Computed values

We ran PBEsol on trigonal TaCrC [P3m1, trigonal] and found that its density of states within about 0.2 eV of the Fermi level is 0.433 states/eV per atom, its mean Fermi velocity is 3.951 10⁵ m/s, its shear modulus (Hill average) is 145.5 GPa, its Young's modulus (Hill average) is 367.5 GPa, its elastic constant C11 is 503.4 GPa and its elastic constant C12 is 133.1 GPa.
Measurements on MnTe (F-43m) find a highest zone-centre phonon of 190 cm⁻¹ (film, 17 K, Raman scattering). We ran r²SCAN on MnTe [P63mc] (on the lattice of CdTe) (remark: without LO-TO splitting) and found that its highest zone-center phonon is 162 cm-1.
We ran HSE06 on rhombohedral CaCdBr₂ [R3̄m, rhombohedral] and found that its calculated smallest direct gap is 2.578 eV.
When orthorhombic ordered Sc₀.₅Al₀.₅N [Pmc2₁, orthorhombic] (+1.5% uniaxial strain along [010]) is calculated with TM, the energy relative to the unstrained cell is 1.190 meV/atom and the uniaxial stress, positive in tension is 2.009 GPa.
When Mg2SiO4 (forsterite, Pnma) is measured, the refractive index is 1.66 (at 589 nm). When tetragonal dimagnesium silicate (Mg₂SiO₄) [I4̄2d, tetragonal] is calculated with HSE06+BSE, the binding energy of the lowest direct exciton is 0.743 eV, the energy of the lowest bright exciton is 5.696 eV and the refractive index at 589 nm with excitons is 1.694.
We ran HSE06 on tetragonal LaAgOSe [P4/nmm, tetragonal] and found that its volume is 20 Å³/atom.
Experiment gives Ta2Co (I4/mcm) a = 6.116, c = 4.969 Å (diffraction). We ran r²SCAN on Ta2Co [I4/mcm] and found that its lattice constant a is 6.078 Å, its lattice constant c is 4.969 Å, its density is 15.23 g/cm³, its mean distance to the nearest neighbour is 2.559 Å and its mean distance from Co to its 10 nearest neighbours is 2.574 Å.
We ran r2SCAN+D3(BJ) on rhombohedral VSn₂S₃Se₃ [R3, rhombohedral] (-1.2% biaxial strain in the (0001) plane) and found that its lowest optical phonon at the zone centre (negative if imaginary) is 55.63 cm⁻¹.